DFT results

HSE06 run on CaZrBi2 [R-3m] finished: calculated band gap = 0.00 eV
HSE06+D3(BJ) run on Sb2Se2Te [Cm, no. 8] finished: calculated band gap = 0.52 eV
DD-RSH-CAM run on NaHSe (sodium hydroselenide) [P21/m, no. 11] finished: calculated band gap = 4.47 eV
DD-RSH-CAM run on NO2 (nitrogen(IV) oxide) [Im-3, no. 204] finished: calculated band gap = 7.95 eV
HSE06 run on Ba3SiS4O [R3m] finished: calculated band gap = 3.92 eV
optB88-vdW run on K2Ga2S3Te [P3m1, no. 156], at 1 GPa finished: calculated band gap = 0.00 eV
HISS run on ZnIn2Se4 (zinc indium selenide) [P-42m, no. 111], +2% biaxial strain in the (001) plane, other dimensions held finished: calculated band gap = 2.13 eV; vs measured: unstrained ZnIn2Se4 (defect chalcopyrite, I-4): band gap = 1.82 eV (298 K)
PBEsol run on YNi2B2C [I4/mmm], +1.2% biaxial strain in the (100) plane finished: calculated band gap = 0.00 eV; vs measured: unstrained YNi2B2C (I4/mmm): band gap = 0 eV (a metal, no gap)